Simulation summary

Within r2SCAN meta-GGA, AgBiS (Pnma) (on the lattice of AgSbS) is found to have a near-Fermi-level density of states (DOS, window half-width ≈ 0.4 eV) of 0.072 states/eV per atom.
Within PET-OMat-S (machine-learned potential), Nb2RuCu (P4/mmm) is found to have a V/N of 15.5 Å³/atom.
Within r2SCAN meta-GGA, CsHg2 (Imma) is found to have a V/N of 38.3 Å³/atom.
Within HSE06 hybrid DFT, Zn3Si2GeP6 (C2) is found to have a calculated bandgap of 1.35 eV.
Within r2SCAN+D4, bismuth oxyselenide (Bi₂O₂Se) (Immm, No. 71) is found to have an E_form of -0.93 eV atom⁻¹. Experimentally, Bi2O2Se (I4/mmm) has a formation enthalpy of -438 kJ/mol (give or take 0.035, at 298 K, from decomposition pressures).
PtAlF6 (C2/m) was studied in rVV10 (remark: without LO-TO splitting), where its maximum zone-center phonon frequency (no LO-TO splitting) equals 633 1/cm.
W₂Sr₂BaO₉ (R3m, No. 160) was studied in r2SCAN meta-GGA, where its E_form equals -2.91 eV atom⁻¹.
CaGeO3 perovskite (Pnma) (-0.5% uniaxial strain along [001]) was studied in r2SCAN meta-GGA (remark: without LO-TO splitting), where its maximum zone-center phonon frequency (no LO-TO splitting) equals 796 1/cm.
Within r2SCAN meta-GGA, PdCaBr₅ (C2/c, No. 15) is found to have a near-Fermi-level density of states (DOS, window half-width ≈ 0.4 eV) of 0.125 states/eV per atom.
Ti₂NbCN₂ (Amm2, No. 38) was studied in DFT (PBEsol) (remark: without LO-TO splitting), where its maximum zone-center phonon frequency (no LO-TO splitting) equals 562 1/cm.
Bi₂MgSr₂ (Cmc2₁, No. 36) was studied in EV93, where its calculated direct gap Eg,dir equals 0.770 eV.
hafnium orthosilicate (HfSiO₄) (P4/nbm, No. 125) was studied in r2SCAN-L, where its calculated direct gap Eg,dir equals 4.133 eV.
In₂NBi (P4/nmm, No. 129) was studied in DFT (PBEsol), where its volumetric mass density equals 8.751 g/cm³, its nearest-neighbor distance averaged over all atoms equals 2.449 angstrom, its unit-cell parameter a equals 4.449 angstrom, its cell parameter along the c axis equals 8.679 angstrom and its mean radius of the first coordination shell around the indium site equals 2.281 angstrom.
Sn₂NaAgI₆ (R3, No. 146) was studied in HSE06 hybrid DFT, where its calculated bandgap equals 2.36 eV.
RuIr (Pmmn, No. 59) was studied in r2SCAN meta-GGA, where its calculated bandgap equals 0.00 eV.
Bi₂TiZr₃P₂ (P3m1, No. 156) was studied in DFT-LDA, where its near-Fermi-level density of states (DOS, window half-width ≈ 0.2 eV) equals 0.318 states/eV per atom.
Sr2CuO3 (Immm) (+2.4% biaxial strain in the (001) plane) was studied in DFT (PBEsol), where its V/N equals 14.7 Å³/atom. In the lab, unstrained Sr2CuO3 (Immm) shows a volume of 14.54 Å³/atom (diffraction).
Within r2SCAN meta-GGA, zincblende cadmium(II) telluride (F4̄3m, No. 216) (+2.25% shear strain between [001] and [110]) (remark: without LO-TO splitting) is found to have a maximum zone-center phonon frequency (no LO-TO splitting) of 137 1/cm. In the lab, unstrained CdTe (F-43m) shows a highest zone-centre phonon of 141 cm⁻¹ (Raman scattering).
Within HSE06 hybrid DFT, RhLa₂ (R3̄m, No. 166) is found to have a V/N of 32.9 Å³/atom.
Within MACE-MPA-0 (machine-learned potential), Zr3Hf2NbN6 (P3m1) is found to have an elastic tensor component C44 of 150.8 GPa, a Poisson's ratio νH in the Hill approximation of 0.302, a longitudinal wave velocity of the polycrystalline aggregate of 6.740 km/s, a vt (polycrystal) of 3.588 km/s and a Debye temperature from elastic constants of 523.7 K.
NiCuV (P6̄m2, No. 187) was studied in DFT (PBEsol), where its E_form equals 0.04 eV atom⁻¹.
CH4 (C2/c) (at 8 GPa) was studied in r2SCAN+rVV10, where its V/N equals 5.6 Å³/atom.
ordered Ba₀.₅Ca₀.₅As (P6̄m2, No. 187) was studied in HSE06 hybrid DFT, where its calculated bandgap equals 0.54 eV.
Ni₂CuPt₃Nb₆ (C2/m, No. 12) (at 5 GPa) was studied in HSE06 hybrid DFT, where its V/N equals 14.8 Å³/atom.
Mg₂S₃O (P2₁, No. 4) was studied in LMBJ, where its harmonic average of the effective mass of holes over crystal directions equals 1.367 m0.
Within DFT (PBEsol), BAl4As4Sb (I-4m2) is found to have a V/N of 22.0 Å³/atom.
Within HSE06 hybrid DFT, TaBe₂ (P6/mmm, No. 191) is found to have an E_form of -0.26 eV atom⁻¹.
Within PET-MAD-S 1.6 (machine-learned potential), Ga₂In₂PSb₃ (P3m1, No. 156) (remark: without LO-TO splitting) is found to have a maximum zone-center phonon frequency (no LO-TO splitting) of 313 1/cm.
CdCo2O3 (P3m1) was studied in DFT (PBEsol) (remark: not the ground state), where its E_form equals -0.69 eV atom⁻¹.
Within r2SCAN meta-GGA, In₂N (P6₃mc, No. 186) (on the lattice of Sc2N) is found to have a min. optical phonon freq. at Γ (imag. as negative) of 33.36 1/cm.
Within vdW-DF3-opt2, CuBaP (P6₃/mmc, No. 194) is found to have a V/N of 23.0 Å³/atom.
Within optPBE-vdW, KHBr₂ (R3̄m, No. 166) (on the lattice of KHCl2) is found to have a calculated bandgap of 4.70 eV.